Computed values

PBE predicts that Hf3N4 [I-43d, #220] (remark: doubtful: it includes the strain energy of another functional's geometry) has a heat of formation of -1.46 eV per atom.

PET-OMAD-S (machine-learned potential) predicts that Zr2GeSiTe8 [Pmmm, #47] has a heat of formation of -0.22 eV per atom.

optB88-vdW gives CrB-type YbSi [Cmcm, #63] (remark: doubtful: it includes the strain energy of another functional's geometry) a heat of formation of -0.57 eV per atom. When it is measured, the formation enthalpy is -102.2 kJ/mol (298 K, Knudsen effusion mass spectrometry and weight loss).

LAK gives MgHg5S3Se3 [Pm, #6] (remark: doubtful: it includes the strain energy of another functional's geometry) a heat of formation of -0.27 eV per atom.

PBE gives Hg3SSeTe [Imm2] a heat of formation of -0.14 eV per atom.

SevenNet-0 (machine-learned potential) gives NaCrSe2 [R-3m] a heat of formation of -0.84 eV per atom.

r2SCAN predicts that ScAlB2N4 [P1, #1] (P1 site ordering, fraction of unlike pairs = 67%) (remark: doubtful: it includes the strain energy of another functional's geometry) has a heat of formation of -1.43 eV per atom.

rev-vdW-DF2 predicts that AuScNI [R3m] has a heat of formation of -0.63 eV per atom.

LDA gives Co2Cu [I4/mmm, #139] (remark: doubtful: it includes the strain energy of another functional's geometry) a heat of formation of 0.17 eV per atom.

PBE gives Er5Fe2Pb [I4/mcm, #140] a heat of formation of -0.18 eV per atom.

PBE+U gives CoZr2O5 [Cmcm, #63] a heat of formation of -3.22 eV per atom.

PET-OMat-S (machine-learned potential) gives C15 HfV2 [Fd-3m, #227] a heat of formation of 0.02 eV per atom.